PBEsol, with HSE06's band energies gives chalcopyrite silver aluminum sulfide an electron weighted mobility μw (mobility × DOS mass^(3/2)) of 39 cm2/V·s and an electron mobility μe in the [001] direction of 330 cm2/V·s.

r²SCAN gives CsTm2Cu3Se5 in Cmcm (remark: 4f levels left out) a computed electronic band gap of 1.54 eV.

DD-RSH-CAM with spin-orbit coupling gives Ca2TeSe in #160 a computed smallest vertical gap relative to the band gap Eg, both from DD-RSH-CAM of 0.00 eV.

strained cells' levels (r2SCAN, without spin-orbit coupling) predicts that B2AsP in #122 has a deformation potential constant E1 for electrons of 5.4 eV.

GGA-PBEsol gives the (01-13) surface of Ti6C5 in P-3m1 a surface energy per unit area of 2.12 J m⁻².

r2SCAN+rVV10 predicts that Al2Ge2O7 in #15 has a G-modulus of 67 GPa and a modulus of elasticity of 170 GPa.

r²SCAN predicts that NaZn3Ga2 in #191 has a ΔEf of -0.02 eV atom⁻¹.

r²SCAN gives the (100) Ca2SiSe4 surface in #62 a surface energy per unit area of 0.48 J m⁻².

r²SCAN gives Na3Zn2SbO6 in #12 a ΔEf of -1.78 eV atom⁻¹.

r²SCAN predicts that LaInO in #129 (temperature: 300) (remark: without scattering by electrons; metallic, and in good metals electrons carry most of the heat; the lattice part leaves out scattering by electrons, so may be too high) has a lattice contribution to the thermal conductivity at 300 K, maximized over direction (Boltzmann equation, r2SCAN functional) of 2.90 W m-1 K-1, a Tr(κL)/3 of the isotopically pure material at 300 K (BTE, r2SCAN functional) of 2.26 W m-1 K-1, a lattice thermal conductivity along the a axis at 300 K from the Boltzmann transport equation with r2SCAN of 2.90 W m-1 K-1, a κ_lat,b (300 K, BTE, r2SCAN) of 2.90 W m-1 K-1 and a lattice thermal conductivity along the c axis at 300 K (BTE, r2SCAN) of 0.97 W m-1 K-1.

HSE06 predicts that MgZn3O4 in #160 has a computed electronic band gap of 2.81 eV. Experiment gives MgZn3O4 (alloy, P63mc) a band gap of 3.83 eV (film, optical absorption).

r²SCAN predicts that Si3C in #115 has a G-modulus of 96 GPa and a modulus of elasticity of 231 GPa.

r2SCAN+rVV10 predicts that CoIn4 in Im-3m has a D_calc of 7.63 g cm⁻³, a ΔE vs. competing phases of 27 meV/atom, an E_coh of 3.10 eV atom⁻¹ and a total density of states (TDOS) at EF of 0.48 per eV per atom.

HSE06, of the electrons alone, at long wavelengths gives γ-lithium metaborate a linear birefringence of 0.017 and a real part of the refractive index of 1.666.

r²SCAN predicts that the (11-20) CdZn4O5 surface in #156 has an IP of 5.85 eV.

Boltzmann equation in r2SCAN predicts that KGe3As3 in #62 has a relative coherence contribution to the lattice thermal conductivity at 300 K (BTE, r2SCAN) of 4.37 %, a κL,max/κL,min (r2SCAN, 300 K) of 10.46, a lowest directional κL at 300 K (r2SCAN) of 0.49 W m-1 K-1, a r2SCAN average phonon linewidth-to-frequency ratio at 300 K of 1.5 % and an isotropic average of the lattice thermal conductivity tensor at 300 K (Boltzmann transport, r2SCAN meta-GGA) of 2.15 W m-1 K-1.